First-principles data

Formula, Space group, System, Functional, Remark, Result, measured
HfSSe, P3m1, "-2.4% biaxial strain in the (0001) plane, other dimensions held", PBE0-1/3, -, calculated band gap 1.70 eV, -
Ba2LaBiO6, C2/m, -1.5% uniaxial strain along [010], HSE06, -, calculated minimum direct band gap 3.916 eV; E(ε) − E(0) 1.638 meV atom⁻¹; σ_uniaxial (tensile > 0) -2.075 GPa, "unstrained Ba2LaBiO6 (monoclinic double perovskite, C2/m): optical gap = 1.77 eV (powder, diffuse reflectance)"
cubic SnZr3, Pm-3m, -, r2SCAN, -, atomic volume 22.3 Å^3/atom, SnZr3 (Pm-3n): volume = 22.31 Å³/atom (diffraction)
monoclinic strontium superoxide, C2/c, -, PBEsol, -, polycrystalline transverse sound velocity 2.322 km/s; Debye temperature from elastic wave velocities 338.2 K, -
PdIn2, I4/mcm, "+1.6% biaxial strain in the (100) plane, other dimensions held", MACE-MPA-0 (machine-learned potential), without LO-TO splitting, highest optical phonon frequency at Γ 166 cm^-1, -
cubic lithium zinc antimonide, -, -, PBEsol, -, "ν (Hill average) 0.246; speed of sound (longitudinal, polycrystalline) 4.088 km/s; polycrystalline transverse sound velocity 2.373 km/s; Debye temperature from elastic wave velocities 284.7 K", -
tetragonal vanadium digermanide, I4/mmm, -, BEEF-vdW, -, electronic DOS in a window of about ±0.2 eV centered on the Fermi energy 0.459 states/eV per atom; Fermi-surface average of vF 4.604 10⁵ m/s, -
triclinic InAuTe2, P1, -, r2SCAN, doubtful, ⟨ε∞⟩ 9.882; static refractive index n(0) averaged over directions 3.143, "InAuTe2 (chalcopyrite, I-42d): refractive index = 3.3 (film, at 650 nm)"